B2 ScCu [#221]; LAK; lattice constant a 3.282 Å [experiment: a = 3.257 Å (experimental lattice constant quoted from earlier work)]
cubic ScF3; RPBE (remark: of the electrons alone, at long wavelengths); refractive index 1.49; birefringence 0.000 [experiment: refractive index 1.4 (single crystal, refractometry at 589 nm)]
Co3Sn2S2 [#166]; GGA-PBE; net magnetic moment 0.14 μB per atom [experiment: saturation moment per atom 0.13 μB (shandite)]
rhombohedral perovskite CsGeBr3; SCAN; computed least direct gap 1.18 eV
β-brass (CuZn); HSE06+D3; isotropic shear modulus 49.1 GPa; isotropic Young's modulus 132 GPa; isotropic Poisson's ratio 0.340; elastic constant C11 153 GPa; elastic constant C12 129 GPa; elastic constant C13 129 GPa [experiment: shear modulus 36.9 GPa (298 K, Hill average of single-crystal elastic constants, ultrasonic), Poisson's ratio 0.356 (298 K, adiabatic, Hill average of single-crystal elastic constants, ultrasonic), C11 129.1 GPa (bcc, single crystal, ordered), C12 109.7 GPa (bcc, single crystal, ordered); CuZn (bcc): Young's modulus 98.067 GPa (polycrystal)]
Zr2SnC MAX phase; MS2; volume 18.0 Å³ per atom
geikielite (MgTiO3) [R-3]; rVV10, under hydrostatic pressure; bulk modulus 162 GPa [experiment: bulk modulus 161 GPa (single crystal, high-pressure single-crystal X-ray diffraction)]
rock salt BaS [#225]; r²SCAN+D4; formation energy -2.44 eV per atom [experiment: formation enthalpy -110 kcal/mol (298 K)]